DFT results

tetragonal VMnN (space group I-4m2, No. 119) was studied in DFT-PBE (remark: doubtful), where its volume equals 10.1 Å³/atom.

tetragonal SrCdPb2S6 (space group I-42m, No. 121) was studied in SevenNet-l3i5 (machine-learned potential) (remark: without LO-TO splitting), where its highest zone-center phonon equals 550 cm-1.

Within DFT (r2SCAN), tetragonal strontium metaniobate (space group P4/mmm, No. 123) is found to have a computed smallest direct gap of 2.594 eV. In the lab, SrNb2O6 (P21/c) shows a band gap of 4.18 eV (powder, UV-vis diffuse reflectance absorption edge).

Within DFT (LDA), orthorhombic AgAu2Sn (space group Pmm2, No. 25) (+1.2% uniaxial strain parallel to [010]) is found to have a volume of 17.9 Å³/atom.